Calculated properties

r²SCAN predicts that the (132) surface of La2Au3In5 (space group Cmc21) has an E_surf of 0.82 J/m^2.
When ZnSc2S4 (Fd-3m) is measured, the optical gap is 2.1 eV (at 300 K, by optical measurement). HSE gives ZnSc₂S₄ thiospinel a calculated smallest direct gap of 1.59 eV, a crystal density of 3.24 g/cm3 and an energy above the convex hull of competing phases of 0 meV per atom.
AMSET (on r2SCAN's bands) gives LT-ZrMo₂O₈ a photodiode electron mobility μ_n of 15.0 cm² V⁻¹ s⁻¹ and a hole mobility in the photodiode of 2.1 cm² V⁻¹ s⁻¹.
r²SCAN predicts that Sc₂AgSi₂ (space group P4/mbm, no. 127) has an atomic volume of 17.8 Å^3/atom.
the Boltzmann equation for a metal (on r2SCAN's electron-phonon coupling, with PBEsol's spin-orbit correction) predicts that Hf₃NbC₄ (space group R-3m, no. 166) has an electron mean free path λ at 300 K (r2SCAN, with any SOC correction) of 5.2 nm, a phonon contribution to the electrical resistivity at 300 K at the r2SCAN level, with any spin-orbit coupling (SOC) correction included of 33.95 μΩ-cm, a ρ(300 K) for 8 nm × 8 nm wire (r2SCAN, SOC-corrected where applicable) of 54.9 μΩ-cm, an electron mean free time in the Drude model at 300 K of 7.81 fs, a ratio of worst-direction to best-direction resistivity in r2SCAN, after any SOC correction of 1.06 and a phonon-limited resistivity at 300 K along the most conductive direction (r2SCAN, with any spin-orbit correction) of 33.28 μΩ-cm.
r2SCAN+rVV10 predicts that Mg3Nb6O11 (space group P-3m1) has a maximum acousto-optic figure of merit M_2 for longitudinal waves of 5.70 10⁻¹⁵ s³/kg, a highest value of the Brillouin figure n⁷p²/(ρv) of 121 10⁻⁹ m² s/kg, a dn_avg/dP of 2.27 10⁻³ per GPa and a maximum stress-optic coefficient of 8.07 per TPa.
r²SCAN gives IrAl₃ (space group P6₃/mmc, no. 194) a root-mean-square Fermi speed ⟨v_F²⟩^(1/2) of 5.52 10⁵ m/s, a Drude plasma frequency for E ∥ a of 3.36 eV, a plasma frequency for light polarized along b of 3.36 eV and an ω_p (E ∥ c) of 3.60 eV.
r²SCAN predicts that Y6Al3O (space group Cmc21) has a rigidity modulus of 29 GPa and a modulus of elasticity of 74 GPa.
As measured, FeAs (Pnma) has a band gap of 0 eV (metallic, no gap). r2SCAN+DMFT at 600 K with no U on the anions and a fixed double counting gives MnP-type FeAs a light transmittance τ_v (metal film, thickness 10 nm, DMFT) of 23 %, a calculated paramagnetic-state gap in the dynamical mean-field theory calculation of optical properties of 0.0 eV, a conductivity spectral weight from 0 to 0.5 eV in DMFT, normalised to its band-theory value of 91 %, an absorption coefficient at a wavelength of 5000 nm from dynamical mean-field theory of 19.1 per μm, a DMFT reflectance at 5000 nm of 77 % and a solar absorptance α_s of a planar surface (DMFT) of 49.1 %.
HSE predicts that K₂CN₂ (space group C2/m, no. 12) has a calculated smallest direct gap of 4.46 eV, a crystal density of 2.15 g/cm3 and an energy above the convex hull of competing phases of -172 meV per atom.
HSE gives CaGeTe₂ (space group R-3m, no. 166) a calculated band gap of 2.09 eV.
AMSET without the carriers' screening of phonons (r2SCAN's bands fitted to HSE06's, with spin-orbit coupling) predicts that AgCd₂GaTe₄ (space group I-42m, no. 121) has a thermoelectric power from AMSET for 10¹⁹ electrons/cm³ at 900 K of -175 uV/K, a Fröhlich scattering rate for electrons in the pristine material at 900 K of 69.2 per ps and a POP share of the total electron scattering rate at 900 K (pure crystal) of 90 %.
r2SCAN0 predicts that K2NiF4-type Ba₂SnO₄ has a calculated band gap of 5.78 eV.
r²SCAN gives Ta₄FeGe (space group P4/nbm, no. 125) an E_form of -0.25 eV per atom.
Boltzmann equation in r2SCAN predicts that ZrSi₂O₆ (space group C2/c, no. 15) (temperature: 300) has a directionally averaged lattice thermal conductivity κ_L at 300 K from the r2SCAN phonon BTE of 3.13 W/mK, a lowest directional κ_L at 300 K (r2SCAN) of 2.56 W/mK, a r2SCAN Boltzmann-transport lattice thermal conductivity anisotropy (highest/lowest direction) at 300 K of 1.54, a mean fractional phonon linewidth at T = 300 K from r²SCAN Boltzmann transport calculations of 2.55 % and a proportion of κ_L due to wave-like phonon tunnelling at 300 K (Boltzmann equation, r2SCAN) of 16.28 %.
AMSET without the carriers' screening of phonons (r2SCAN's bands fitted to HSE06's, with spin-orbit coupling) gives Tl₃NbSe₄ (space group I-43m, no. 217) an electron mobility at 600 K (AMSET) of 4 cm² V⁻¹ s⁻¹, an n-type PF_max at 600 K calculated with AMSET of 6.3 μW/(cm K²), a thermoelectric power from AMSET for 10¹⁹ electrons/cm³ at 600 K of -443 uV/K, a peak dimensionless figure of merit for electron carriers at 600 K with an assumed phonon thermal conductivity κ_ph of 0.27, an AMSET electron mobility along the second-best axis at 600 K of 4 cm² V⁻¹ s⁻¹ and a Fröhlich scattering rate for electrons in the pristine material at 600 K of 352.0 per ps.
r2SCAN, for the best-conducting or the mean polarisation predicts that ScCu2Al (space group Fm-3m) (remark: above a zero of ε1 at 0.94 eV that is too damped to count) has an energy ħω_pl of the lowest plasma resonance (highest-conductivity or mean polarisation) of 14.61 eV.
r2SCAN with independent particles and HSE06's gap, where absorption reaches 1 per μm gives InSbS₄ (space group P2/m, no. 10) (gap: HSE06, wavelength: 589, thickness: 500) (remark: by direct transitions alone, 0.65 eV above the indirect gap) an optical absorption edge taken at α = 1 μm⁻¹ of 1.92 eV.
Measurements on Gd2Mo4O15 (P-1) find a volume of 15.09 Å³/atom (296 K, diffraction). r2SCAN+U gives Gd₂Mo₄O₁₅ (space group P2₁/c, no. 14) an atomic volume of 15.9 Å^3/atom.
In experiments on Li2BeSiO4 (Pc), the refractive index is 1.628 (at 589 nm, middle principal value). HSE06, of the electrons alone, at long wavelengths predicts that Li2BeSiO4 (space group Pc) has a Δn of 0.015 and a refractive index n of 1.620.
r2SCAN+rVV10 predicts that AlGeTe (space group R-3m) has an E_form of -0.33 eV per atom.
optB86b-vdW predicts that Ta8Ir (space group R-3) has an atomic volume of 17.3 Å^3/atom.
In experiments on HgIn2Te4 (defect stannite, I-42m), the electronic permittivity is 8.53 (single crystal, along c, 300 K, infrared reflectivity). r²SCAN predicts that defect chalcopyrite HgIn₂Te₄ has a high-frequency dielectric constant ε_∞ (r2SCAN) of 9.45.
r²SCAN gives the (211) surface of A15 Zr3Au (space group Pm-3n) a work function φ of 3.62 eV.
perturbation theory (r2SCAN) predicts that SrAlSiN₃ (space group Cc, no. 9) (temperature: 600, bands: hse06, carriers: holes, doping: 19) has a clamped-ion permittivity ε_∞ used for AMSET transport calculations of 4.6.
Meep, on r2SCAN predicts that Zr₅BN₄ (space group I4/m, no. 87) has a wire-grid ER (365 nm) of 13.9 dB and a TM transmittance of the wire grid at 365 nm of 69 %.
r²SCAN gives Cu₂Ta₄O₁₁ (space group C2/c, no. 15) an a-axis lattice thermal conductivity at 300 K (r2SCAN, phonon BTE) of 1.25 W/mK, a κ_L along b at 300 K (r2SCAN, phonon BTE) of 1.30 W/mK, a κ_L along c at 300 K (r2SCAN-BTE) of 2.03 W/mK, a phonon MFP at 50% of cumulative κ_L at 300 K from the Boltzmann transport equation with r2SCAN of 2.5 nm, an isotropic average of the lattice thermal conductivity tensor at 300 K without isotopic disorder (phonon Boltzmann equation, r2SCAN meta-GGA) of 1.56 W/mK and a four-phonon scattering rate of heat-carrying phonons normalized to their total rate at 300 K (Boltzmann equation, r2SCAN functional) of 20.8 %.
AMSET without the carriers' screening of phonons (r2SCAN's bands fitted to HSE06's, with spin-orbit coupling) gives Bi₂OSe₂ (space group C2/m, no. 12) a thermoelectric power from AMSET for 10¹⁹ electrons/cm³ at 600 K of -423 uV/K and a Fröhlich scattering rate for electrons in the pristine material at 600 K of 235.0 per ps.
r2SCAN+rVV10 predicts that wurtzite MgTe has a frequency of the lowest Γ-point optical mode of 40 cm^-1, a highest optical phonon frequency for q → 0 including the nonanalytic term of 291 cm^-1 and a mean wavenumber of the polar vibrational modes of 241 cm^-1.
r2SCAN+rVV10 predicts that Ba2MgAg3Bi4 (space group P-4m2) has an E_form of -0.55 eV per atom.
r²SCAN gives Ti₂Ni₃Cu₃ (space group R32, no. 155) a phonon-limited resistivity at 300 K along the most conductive direction (r2SCAN, with any spin-orbit correction) of 27.44 μΩ-cm.
HSE06 with spin-orbit coupling where it matters, at 300 K gives CuAu-ordered GaAlAs₂ a valence-band DOS effective mass m_d* from HSE06 of 0.60 mₑ.